Simulation summary

We ran GFN1-xTB (tight binding) on ordered Si0.1Ge0.9 (I-4m2) (uniaxial strain ∥ [110]: -0.8%) and found that its volume per atom is 24 Å³/atom.
We ran bond-order (force field) on ZnTe (F-43m) ((001) biaxial strain, ε = -1.5%) and found that its volume per atom is 27 Å³/atom. In experiments on unstrained ZnTe (F-43m), the volume is 28.22 Å³/atom (diffraction).
We ran DFT-PBEsol on NaZnTeH (R-3m) and found that its enthalpy of formation is -0.4 eV/atom.
We ran DFT-r2SCAN on SrThBr6 (R-3) ((0001) biaxial strain, ε = +1%) and found that its E_strained − E_unstrained is 0.382 meV per atom and its mean in-plane stress (negative in compression) is 0.155 GPa.
When MgPtCuIn (F-43m) is calculated with DFT-r2SCAN, the volume per atom is 16 Å³/atom.
We ran SCAN0 on In2Ga2S5Se (C2) (uniaxial strain ∥ [100]: -3%) and found that its computed lowest direct bandgap is 2.126 eV.
When TiTaW2Mo4 (P4/mmm) is calculated with DFT-PBEsol (remark: without LO-TO splitting), the ω_max(Γ) is 295 cm^-1.
We ran PET-OMat-S (machine-learned potential) on La4Pt2Cu5Ag (Fmm2) and found that its volume per atom is 22 Å³/atom.
We ran DFT-PBEsol on CsNaOsO4 (I-4) ((100) biaxial strain, ε = -1%) (remark: without LO-TO splitting) and found that its ω_max(Γ) is 888 cm^-1.
We ran DFT-HSE06 on Ti6GaO (R-3) and found that its D(E) averaged from about 0.2 eV below to about 0.2 eV above EF is 0.473 states/eV per atom.
We ran DFT-PBEsol on Ba3SnS4 (Pmm2) and found that its transverse elastic wave velocity in the polycrystal is 2.063 km s⁻¹ and its Debye temperature derived from elastic moduli is 220.5 K.
We ran LDA+SOC on HfO2 (P4_2/nmc) and found that its computed lowest direct bandgap is 4.593 eV. As measured, HfO2 (phase not stated) has a smallest direct gap of 5.9 eV.
When hexagonal delafossite ScCuO2 (uniaxial strain ∥ [1-100]: -2%) is calculated with DFT-HSE06, the computed Eg is 3.6 eV. In the lab, unstrained ScCuO2 (phase not stated) shows an optical gap of 3.3 eV.
When YPbO2Cl (I4mm) is calculated with DFT-PBEsol (remark: doubtful), the directionally averaged hole effective mass (harmonic mean) is 2.096 m_e.
We ran DFT-r2SCAN on SiC2P4 (Pn-3m) and found that its ρ_calc is 0.844 g/cm³, its ⟨dNN⟩ is 1.705 Å, its unit-cell edge length a is 8.848 Å and its mean radius of the first coordination shell around the phosphorus site is 1.620 Å.
We ran GFN1-xTB (tight binding) on CoSi (Immm) (applied [010]–[001] shear of +3.38%) (remark: without LO-TO splitting) and found that its ω_max(Γ) is 489 cm^-1. In experiments on unstrained CoSi (P213), the highest zone-centre phonon is 420 cm⁻¹ (single crystal, infrared reflectivity).